First-principles data

hybrid DFT (HSE06) predicts that monoclinic PbSnSi2O8 in C2/m has a calculated lowest direct band-gap energy E_dir of 2.714 eV. hybrid DFT (HSE06) gives rhombohedral MoSeTe in R3m a calculated lowest direct band-gap energy E_dir of 1.818 eV. HLE17 gives Hf2N2S in Immm a calculated lowest direct band-gap energy E_dir of 2.359 eV. DFT (PBEsol) predicts that tetragonal ordered Mg0.5Cd0.25Zn0.25Te in P-4m2 has a calculated lowest direct band-gap energy E_dir of 1.454 eV. r²SCAN-L predicts that monoclinic Bi3CuO6 in P2/m has a calculated lowest direct band-gap energy E_dir of 0.676 eV. r²SCAN+SOC predicts that FrYTe2 in P63/mmc has a calculated lowest direct band-gap energy E_dir of 1.909 eV. DFT (PBEsol) predicts that rhombohedral Sb2ScAlO6 in R3m has a calculated lowest direct band-gap energy E_dir of 3.178 eV. M06-SX predicts that trigonal HfNa2As2 in P-3m1 has a calculated lowest direct band-gap energy E_dir of 0.983 eV. DFT (r2SCAN) predicts that cubic SnPtScLi in F-43m (+2% biaxial strain in the (001) plane) has a calculated lowest direct band-gap energy E_dir of 1.458 eV. HISS+SOC gives trigonal Ga3P2N in P3m1 a calculated lowest direct band-gap energy E_dir of 0.291 eV. r²SCAN0 gives monoclinic YHgOSe in C2 a calculated lowest direct band-gap energy E_dir of 3.449 eV. r²SCANh gives orthorhombic Cu2AgPS4 in Pmn2_1 (+1.6% uniaxial strain along [010]) a calculated lowest direct band-gap energy E_dir of 2.369 eV. B3LYP gives rhombohedral ordered Ga0.5Al0.5N in R3m (+1% biaxial strain in the (0001) plane) a calculated lowest direct band-gap energy E_dir of 4.383 eV. HSE06+D3 predicts that trigonal Li2H6PtO6 in P-3 has a calculated lowest direct band-gap energy E_dir of 4.627 eV. SCC-DFTB (tight binding) predicts that diamond (C) (+2.4% uniaxial strain along [111], other dimensions held) has a calculated lowest direct band-gap energy E_dir of 6.232 eV. Experimentally, unstrained C (Fd-3m) has a smallest direct gap of 7.3 eV (ultraviolet reflectance with Kramers-Kronig analysis). sX-LDA predicts that orthorhombic ordered PbSbO2Br0.5Cl0.5 in Amm2 (+0.8% uniaxial strain along [001]) has a calculated lowest direct band-gap energy E_dir of 2.558 eV. evGW@r²SCAN gives Na2LaBiTeS3 in Pm (+1% uniaxial strain along [001]) a calculated lowest direct band-gap energy E_dir of 3.310 eV. hybrid DFT (HSE06) gives RbAgC2 in P4/mmm a calculated lowest direct band-gap energy E_dir of 3.876 eV. RS-DDH gives monoclinic ordered Cs0.5Rb0.5BiS2 in C2 a calculated lowest direct band-gap energy E_dir of 3.314 eV. evGW@r²SCAN predicts that cubic GaAuZr in F-43m has a calculated lowest direct band-gap energy E_dir of 1.132 eV. PBEsol0 predicts that tetragonal SnZn3Te4 in I-42m has a calculated lowest direct band-gap energy E_dir of 2.193 eV. hybrid DFT (HSE06) predicts that tetragonal Be2SrPAs in I4mm has a calculated lowest direct band-gap energy E_dir of 1.375 eV. GW (G0W0 from HSE06) predicts that monoclinic CaGeAs2O8 in C2/m has a calculated lowest direct band-gap energy E_dir of 6.372 eV. hybrid DFT (HSE06) predicts that SrCd2P2 in P-3m1 (on the lattice of CaCd2P2) has a calculated lowest direct band-gap energy E_dir of 1.666 eV. Measurements on SrCd2P2 (P-3m1) find a band gap of 1.29 eV (a direct gap, at 298 K, by photoluminescence, on a powder). hybrid DFT (HSE06) gives Pb2InO3F in P4/nmm a calculated lowest direct band-gap energy E_dir of 3.194 eV. hybrid DFT (HSE06) predicts that cubic RuSr2H6 in Fm-3m (+3% biaxial strain in the (001) plane, other dimensions held) has a calculated lowest direct band-gap energy E_dir of 3.603 eV. HISS gives monoclinic TiSrO3 in P2_1/m (+3% uniaxial strain along [001]) a calculated lowest direct band-gap energy E_dir of 6.696 eV. As measured, unstrained TiSrO3 (cubic perovskite) has a smallest direct gap of 3.75 eV (Γ-Γ). DFT (LDA) gives trigonal Pb7MgSSe7 in P3m1 (remark: doubtful: the cells may differ in a second way, such as a distortion that only some of them made, so their differences needn't come from the stated change) a calculated lowest direct band-gap energy E_dir of 1.034 eV. DFT (PBEsol) gives BaGeO3 in R-3 (+1% biaxial strain in the (11-20) plane, other dimensions held) a calculated lowest direct band-gap energy E_dir of 3.500 eV. GLLB-SC gives monoclinic ordered Sn0.1Si0.3Ge0.6 in Cm (at 4 GPa) a calculated lowest direct band-gap energy E_dir of 0.824 eV. hybrid DFT (HSE06) gives triclinic ordered AgTa0.5Nb2.5O8 in P1 a calculated lowest direct band-gap energy E_dir of 3.280 eV. rVV10 predicts that trigonal Sn2TiS3Se3 in P3m1 has a calculated lowest direct band-gap energy E_dir of 0.370 eV.